{"formula": "HfSn2SSe5", "sg": "P3m1, trigonal", "xc": "mBEEF", "calculated band gap [eV]": 1.03}
{"formula": "SnSeTe", "sg": "P-3m1, trigonal", "case": "+1.5% biaxial strain in the (0001) plane", "xc": "rVV10", "strain normal to the (0001) plane [%]": -2.193}
{"formula": "BaPdAgCd", "sg": "R3m", "case": "on the lattice of BaPdAgIn", "xc": "HSE06", "density of states within about 0.2 eV of the Fermi level [states/eV per atom]": 0.409, "mean Fermi velocity [10⁵ m/s]": 6.439}
{"formula": "Sc6NiPd2Zn3", "sg": "Cmmm", "xc": "PET-OMat-S (machine-learned potential)", "volume [Å³/atom]": 18.1}
{"formula": "Nb2Fe", "sg": "I4/mcm, tetragonal", "xc": "LDA", "remark": "without LO-TO splitting", "top optical phonon [cm-1]": 305}
{"formula": "InGa2As3", "sg": "Imm2", "xc": "r²SCAN", "lowest optical phonon at the zone centre (negative if imaginary) [cm⁻¹]": 63.40, "mean lattice thermal conductivity at 300 K [W/(m K)]": 20.76, "mean lattice thermal conductivity at 300 K with a single isotope of each element [W/(m K)]": 20.93}
{"formula": "Ga2Al2As3Bi", "sg": "R3m, rhombohedral", "xc": "HSE06", "density of states within about 0.2 eV of the Fermi level [states/eV per atom]": 0.019}
{"formula": "Mg4STe2Se", "sg": "Pm, monoclinic", "xc": "GGA-PBEsol", "mean electron mass [m_e]": 0.21}
{"formula": "ScAl3N4", "sg": "Amm2, orthorhombic", "case": "-1% biaxial strain in the (010) plane", "xc": "WC", "calculated band gap [eV]": 2.81}
{"formula": "YZr2Pt3", "sg": "P4/mmm", "xc": "rev-vdW-DF2", "density of states within about 0.4 eV of the Fermi level [states/eV per atom]": 0.843}
{"formula": "WTiC", "sg": "P-3m1", "xc": "r2SCAN+SOC", "energy of formation [eV/atom]": -0.49}
{"formula": "lithium zinc thiophosphate", "sg": "I-4, tetragonal", "xc": "HSE06", "calculated smallest direct gap [eV]": 4.349}
{"formula": "YBaCuFeO5", "sg": "P4mm, tetragonal", "xc": "TM", "remark": "not the ground state", "net moment [μB/atom]": 0.52}
{"formula": "CuS", "sg": "F-43m", "xc": "r²SCAN", "volume [Å³/atom]": 17.2, "experiment": "CuS (P63/mmc): volume 16.82 Å³/atom (55 K, diffraction)"}
{"formula": "Rb5AuI4", "sg": "I4/mmm, tetragonal", "xc": "LDA", "mean electron mass [m_e]": 0.49}
{"formula": "Cd2Hg3STe4", "sg": "Cm, monoclinic", "xc": "LDA", "energy of formation [eV/atom]": -0.20}